According to PBE, bcc niobium metal has a B_0 of 171 GPa. Experiment gives Nb (Im-3m) a bulk modulus of 170 GPa.
At the PBE0 level, Mg₃SbAs (space group Pmm2) shows a calculated energy band gap of 1.7 eV.
According to vdW-DF-cx, the (001) surface of PtCo2Si6 (space group Immm) (5.8 Å film) (remark: doubtful) has an electronic density of states near the Fermi level (within about 0.2 eV) of 0.418 states/eV per atom.
According to r2SCAN, a neutral Si vacancy (V_Si) in FeLaSi (space group P4/nmm) (supercell of 24 atoms) has an electronic density of states near the Fermi level (within about 0.4 eV) of 0.929 states/eV per atom.